Computed values

| Crystal | Symmetry | Case | experiment | Theory | Remark | Result |
|---|---|---|---|---|---|---|
| chalcopyrite cadmium germanium phosphide | I-42d | Cd-site Rh (RhCd), 1 in 8 | - | HSE06 | doubtful: it includes the strain energy of another functional's geometry | substitution energy 0.34 eV |
| triclinic tantalum selenide (Ta₂Se₉) | P-1 | neutral vacancy on the Se sublattice (VSe) (site 7 of 9), 44-atom cell | - | r²SCAN+D3(BJ) | - | mean radial displacement of the defect's first coordination shell (positive outward) -0.518 Å; largest displacement magnitude among host-lattice atoms 1.577 Å |
| tetragonal Y-Pd-Au-Ag compound YPdAuAg | I-4m2 | neutral Y-on-Ag antisite (YAg), 32-atom cell, from the pure elements | - | PBEsol | - | energy of formation 0.79 eV |
| monoclinic Co-Pt-Ni compound Co₂PtNi₂ | C2/m | - | - | PBEsol | - | minimum interatomic distance 2.436 Å |
| BaGa3Al4 | P4/mmm | La substituting for Ba, 1 in 4 | - | optB88-vdW | - | density of states within about 0.4 eV of the Fermi energy 0.294 states/eV per atom |
| Ti2Cr2CN3 | R-3m | (11-20) surface, 7.4 Å film | - | HSE06 | - | density of states within about 0.2 eV of the Fermi energy 0.149 states/eV per atom; spin polarisation of the electronic states near the Fermi level -35.31 %; maximum atom-resolved spin moment 2.339 Bohr magnetons |
| GeSi8C | R3m | Ga substituting for Si (site 1 of 8), 1 in 32 | - | PBEsol | - | density of states within about 0.4 eV of the Fermi energy 0.114 states/eV per atom |
| cubic thorium monoantimonide | Pm-3m | (110) surface plane, 16.2 Å film | - | r²SCAN | - | work function 3.54 eV |
| CuAu-type IrNb | - | - | - | HISS | - | density of states within about 0.4 eV of the Fermi energy 0.667 states/eV per atom |
| cubic rhodium platinum germanide (RhPtGe) | F-43m | neutral Pt-on-Rh antisite (PtRh), 24-atom cell, from the pure elements | - | LDA | doubtful: it includes the strain energy of another functional's geometry | energy of formation -0.03 eV |
| orthorhombic rubidium silver hafnium telluride (Rb₂Ag₂HfTe₄) | C222 | - | - | PET-OMat-S (machine-learned potential) | - | volume 36.5 Å³/atom |
| kagome-staircase nickel orthovanadate | - | vanadium-site Zr (Zr_V), 1 in 4 | undoped Ni3V2O8 (Kagome staircase, commensurate antiferromagnetic state, Cmce): band gap = 2.35 eV (single crystal, 1.6 K, optical absorption) | HSE12 | - | calculated maximum gap around the Fermi energy 2.662 eV; calculated E_gap (HOMO-LUMO) 0.402 eV; total spin magnetic moment of the cell 11 Bohr magnetons; maximum atom-resolved spin moment 1.746 Bohr magnetons |
| tetragonal Ca-Y-Zn compound Ca₂YZn₃ | P4/mmm | (110) surface plane, 10.1 Å film | - | HSE06 | doubtful: it includes the strain energy of another functional's geometry | specific surface energy 0.81 J/m^2 |
| rhombohedral cesium lutetium telluride (CsLuTe₂) | R-3m | - | - | EV93 | - | calculated lowest direct bandgap 2.411 eV |
| rhombohedral Ni-Cu-Al compound Ni₂CuAl₄ | R3m | (11-20) surface plane, 4.1 Å film | - | r²SCAN | - | mean nearest-neighbour (NN) spacing 2.413 Å; film thickness t from the outermost nuclear positions 2.938 Å; minimum interatomic distance 2.298 Å |
| NiCu7Zn4 | P-1 | neutral Zn vacancy (site 2 of 2), 24-atom cell, from the pure elements | - | PET-OMat-S (machine-learned potential) | - | energy of formation 1.21 eV |